Computed values

When Cu3Rh2Pt [P3m1] (with the lattice vectors of Ru3Rh2Pt) is calculated with DFT (LDA), the calculated band gap is 0.00 eV. We ran PET-MAD-S 1.6 (machine-learned potential) on ZrTiIr6 [P4/mmm] (remark: without LO-TO splitting) and found that its highest Γ-point phonon frequency is 236 cm-1. When BaPb2V6O18 [C2] is calculated with vdW-DF2 (remark: doubtful: it includes the strain energy of another functional's geometry), the heat of formation is -2.61 eV per atom. When Hg6SeS5 [P1] is calculated with r²SCAN+D3(BJ), the heat of formation is -0.29 eV per atom. We ran DFT-r2SCAN on Ni8Sn [I4/mmm] (-1.5% (001) biaxial strain) and found that its volume is 11.3 Å³ per atom. When WSSe [P3m1] is calculated with rVV10 (remark: without LO-TO splitting), the highest Γ-point phonon frequency is 405 cm-1. When WSSe (P3m1) is measured, the highest zone-centre phonon is 422 cm⁻¹ (film, 1 layer, 10 K, Raman). When Rb2Ga2SiGe [P-6m2] (biaxially strained by +3% in the (0001) plane, cell otherwise fixed) is calculated with DFT-r2SCAN, the min. optical phonon freq. at Γ (imag. as negative) is 42.78 cm-1. We ran DFT-HSE06 on ScRhPtAu [Pmmm] and found that its D(E) averaged from about 0.2 eV below to about 0.2 eV above E_F is 0.535 states/eV per atom, its ⟨v_F⟩ is 4.645 10⁵ m/s, its VRH shear modulus G is 83.36 GPa, its Hill-averaged Young's modulus is 217.5 GPa, its Hill-averaged Poisson ratio is 0.305 and its polycrystalline longitudinal elastic wave velocity v_l is 4.593 km s⁻¹. When ScAl2N3 [I-4m2] (+2% strain applied along the [001] axis) is calculated with PBEsol on HSE06 bands+SOC, the isotropically averaged electron mobility μ_e at 300 K is 451.2 cm²/(V s), the μ_n (∥ stress, 300 K) is 416.1 cm²/(V s), the average μ_e perpendicular to the stress direction at T = 300 K is 468.8 cm²/(V s), the hole mobility μ_h at 300 K (averaged over directions) is 43.31 cm²/(V s), the hole mobility along the stress direction at 300 K is 48.68 cm²/(V s) and the mean transverse hole mobility μ_h (⊥ loading axis, T = 300 K) is 40.63 cm²/(V s). When MoRu2Ag [P4/mmm] is calculated with DFT-r2SCAN, the D(E) averaged from about 0.2 eV below to about 0.2 eV above E_F is 1.227 states/eV per atom, the ⟨v_F⟩ is 3.943 10⁵ m/s, the direction-averaged Drude plasma frequency is 6.705 eV, the ω_p (basal plane) is 7.502 eV, the c-axis Drude plasma frequency is 4.724 eV and the (ρλ)_avg over directions is 5.548 10⁻¹⁶ Ω m². We ran DFT-PBEsol on ZrVRu2 [P4/mmm] (remark: without LO-TO splitting) and found that its highest Γ-point phonon frequency is 291 cm-1. When Ti5TaAu2 [P-4m2] is calculated with PET-OMat-S (machine-learned potential), the volume is 16.9 Å³ per atom. We ran DFT-PBEsol on Mo6RuAg [Pm-3] and found that its Hill-averaged Poisson ratio is 0.445. When LiHf2N3 [P-3m1] is calculated with GW (G0W0@PBE), the calculated band gap is 2.69 eV. When A15 Mo3Sn (-0.8% (110) biaxial strain) is calculated with DFT-HSE06 (remark: without LO-TO splitting), the highest Γ-point phonon frequency is 259 cm-1. When Cu4SSeTe2 [P3m1] (biaxially strained by +3% in the (10-10) plane, cell otherwise fixed) is calculated with optB88-vdW, the D(E) averaged from about 0.2 eV below to about 0.2 eV above E_F is 0.807 states/eV per atom. We ran PET-MAD-S 1.6 (machine-learned potential) on Ru2AlP [P4/mmm] and found that its stiffness matrix element C44 is 91.28 GPa, its Hill-averaged Poisson ratio is 0.283, its polycrystalline longitudinal elastic wave velocity v_l is 6.545 km s⁻¹, its polycrystalline shear wave velocity is 3.603 km s⁻¹ and its elastic Debye temperature θ_D is 512.0 K. When CaBiS2Br [C2/m] is calculated with DFT-PBEsol, the polycrystalline shear wave velocity is 1.942 km s⁻¹ and the elastic Debye temperature θ_D is 216.0 K. When Ti3S2Se4 [P3m1] (on the lattice of Zr3S2Se4) is calculated with rVV10 (remark: without LO-TO splitting), the highest Γ-point phonon frequency is 277 cm-1. We ran DFT-PBEsol on LaRuP [P6_3/mmc] (remark: doubtful: the average over energy may be far from the value at the Fermi level itself, and can even change the other way) and found that its D(E) averaged from about 0.2 eV below to about 0.2 eV above E_F is 0.909 states/eV per atom. We ran B3LYP+SOC on Cs2KNaOI2 [Immm] (-1.2% (001) biaxial strain) and found that its calculated smallest valence-to-conduction band gap at the same k-point is 3.194 eV. We ran mBEEF on Zr2CuZn [P4/mmm] and found that its D(E) averaged from about 0.2 eV below to about 0.2 eV above E_F is 0.967 states/eV per atom and its ⟨v_F⟩ is 2.498 10⁵ m/s. We ran DFT-PBEsol on Hf5Pt3 [P-4m2] and found that its D(E) averaged from about 0.2 eV below to about 0.2 eV above E_F is 0.704 states/eV per atom. When CrSiTe3 [R-3] (+0.8% strain applied along the [1-100] axis) is calculated with rVV10, the min. optical phonon freq. at Γ (imag. as negative) is 76.02 cm-1.